At the HSE03 level, a Ge_Zn× center in a sheet of ZnGeCl6 (32-atom cell) shows an E_vac − E_CBM of 4.89 eV. At the PBE+D4 level, a sheet of InGaSe2 (remark: doubtful) shows an E_vac − E_CBM of 4.31 eV. At the rev-vdW-DF2 level, an ultrathin sheet of TiZr2Se6 (space group C2/m, no. 12) (1 layer) shows an E_vac − E_CBM of 5.48 eV. At the BLYP level, ordered Mg0.5Zn0.5O (11-20) (space group P3m1, no. 156) (8.2 Å film) shows an E_vac − E_CBM of 3.45 eV. At the r2SCAN level, Cd3SSe2 (100) (space group Imm2, no. 44) (6.5 Å film) shows an E_vac − E_CBM of 3.99 eV. According to PBE, ordered Sn0.5Ge0.5 (010) (space group P21/m, no. 11) (8.8 Å film, hydrogen-capped) has an E_vac − E_CBM of 3.98 eV. At the HSEsol level, quartz-type germanium(IV) oxide (0001) (9.5 Å film) shows an E_vac − E_CBM of 4.15 eV. At the PBE level, the (0001) surface of hexagonal-diamond Ge (space group P63/mmc) (13.2 Å film, hydrogen-capped) shows an E_vac − E_CBM of 3.98 eV. According to revPBE, a sheet of PtS2 has an E_vac − E_CBM of 4.49 eV. At the HSEsol level, w-boron nitride (11-20) (7.7 Å film) shows an E_vac − E_CBM of 2.20 eV. Experimentally, BN (cubic, F-43m) has an electron affinity of -0.3 eV. According to r2SCAN, a sheet of ScGe2SbS5 (space group P3m1) (1 layer) (remark: doubtful) has an E_vac − E_CBM of 5.59 eV. According to PBEsol, the (100) face of titanium(IV) oxide(B) (11.7 Å film) has an E_vac − E_CBM of 4.73 eV. In experiments on TiO2 (phase not stated), the electron affinity is 4.1 eV (from conduction band minimum versus vacuum). According to PBE, the (11-20) surface of Pb3C2Ge (space group P3m1) (8.0 Å film) has an E_vac − E_CBM of 4.13 eV. At the r2SCAN level, monoclinic dicopper tin trisulfide (010) (11.4 Å film) shows an E_vac − E_CBM of 4.80 eV. According to HSE03, an ultrathin sheet of Sn3Se3S2O has an E_vac − E_CBM of 4.78 eV. According to HSE06@PBE, an ultrathin sheet of zirconium(IV) molybdate (space group P-3m1, no. 164) (1 layer) has an E_vac − E_CBM of 4.89 eV. At the HSE06@PBE level, a sheet of Mo3Se5Te (space group Cm) (1 layer) (remark: doubtful) shows an E_vac − E_CBM of 3.28 eV. At the PBEsol level, an ultrathin sheet of Ga3TeS2 shows an E_vac − E_CBM of 4.08 eV. At the HSE06@PBE level, GaBAs2 (11-20) (space group R3m, no. 160) (11.2 Å film) shows an E_vac − E_CBM of 4.08 eV. According to PBE, WHfO4 (100) (space group P-1, no. 2) (10.0 Å film) has an E_vac − E_CBM of 3.42 eV. At the SCAN level, a V_Te× center (6-fold site) in a sheet of SnSb2Te4 (28-atom cell) (remark: doubtful) shows an E_vac − E_CBM of 4.32 eV. At the HSE06@PBE level, Cd3SeTe2 (010) (space group Imm2, no. 44) (6.7 Å film) shows an E_vac − E_CBM of 3.70 eV. At the PBE+D3(BJ) level, an ultrathin sheet of ordered W0.5Mo0.5SSe (space group Cm, no. 8) (1 layer) shows an E_vac − E_CBM of 3.78 eV. At the WC level, the (010) surface of Sc3Al2N5 (space group Immm) (8.8 Å film) shows an E_vac − E_CBM of 3.02 eV. At the PBEsol level, GaScO3 (001) (space group Pnma, no. 62) (10.0 Å film) shows an E_vac − E_CBM of 3.57 eV. According to PBEsol, an ultrathin sheet of chromic chloride has an E_vac − E_CBM of 4.70 eV. At the HSE06@PBE level, thallium arsenic selenide (11-20) (space group R3m, no. 160) (14.6 Å film) shows an E_vac − E_CBM of 3.61 eV. According to HSE06@PBE, ordered Ga0.5Al0.5N (11-20) (space group P3m1, no. 156) (4.7 Å film) has an E_vac − E_CBM of 3.47 eV. At the HSE06@PBE level, a sheet of BiSbI6 (space group R3) (3 layers) shows an E_vac − E_CBM of 3.72 eV. At the HSE06@PBE level, an ultrathin sheet of WSSe (remark: doubtful) shows an E_vac − E_CBM of 3.75 eV. At the PBEsol level, an ultrathin sheet of LiSbSe2 (under +1% of biaxial strain in its plane) shows an E_vac − E_CBM of 4.62 eV. At the PBE level, zinc blende ZnSe (110) (12.2 Å film) shows an E_vac − E_CBM of 4.06 eV. Experiment gives the (110) surface of ZnSe (F-43m) an electron affinity of 4.12 eV ((110) face, photoemission ionisation energy minus band gap).